PET-MAD-S 1.6+D3(BJ) (machine-learned potential) run on HfSnO₄ (space group Cmmm), at 2.5 GPa finished: volume = 12.1 Å³/atom
HSE06 run on ScIn4N5 (space group I4/m) finished: computed band gap = 1.72 eV
r²SCAN run on Mg₄Pt₂GaSi (space group P-6m2) finished: phonon-limited resistivity at 300 K = 7.5 μΩ cm
r2SCAN+SOC run on Fr₂PdH₆ (space group Fm-3m) finished: mean electron mass = 1.07 m_e
PBEsol run on TiO2(B) (space group C2/m), +1% uniaxial strain along [010], other dimensions held finished: lowest optical phonon at the zone centre (negative if imaginary) = 109.4 cm⁻¹, mean electronic relative permittivity = 6.096, long-wavelength refractive index (mean over directions) = 2.469; vs measured: unstrained TiO2 (P42/mnm): electronic permittivity = 6.34 (average over crystal directions); unstrained TiO2 (phase not stated): refractive index = 2.584 (single crystal)
PBEsol run on NbRu7 (space group P-6m2) finished: volume = 13.8 Å³/atom
PBEsol run on CaAuAl (space group P4/nmm) finished: lowest optical phonon at the zone centre (negative if imaginary) = 66.81 cm⁻¹, resistivity from phonons at 300 K (in the basal plane) = 9.940 μΩ cm, resistivity from phonons at 300 K (along c) = 57.42 μΩ cm, electron-phonon coupling constant λ = 0.365, electrons' mean free path at 300 K = 9.407 nm
PET-OMat-S (machine-learned potential) run on Ru₄Al₃Ge (space group P4/mmm), on the lattice of Fe4Al3Ge finished: lowest optical phonon at the zone centre (negative if imaginary) = 109.2 cm⁻¹
r²SCAN run on K₂MgH₄ (space group I4/mmm) finished: volume = 15.5 Å³/atom; vs measured: volume = 15.82 Å³/atom (diffraction)
r²SCAN run on TaTiMo₂ (space group C2/m) finished: volume = 16.3 Å³/atom
r²SCAN run on SbTaO₄ (space group Pnc2) finished: highest zone-centre vibration of the computed cell = 822.5 cm⁻¹
BEEF-vdW run on BAl₃P₃As (space group Pmm2) finished: energy of formation = -0.34 eV/atom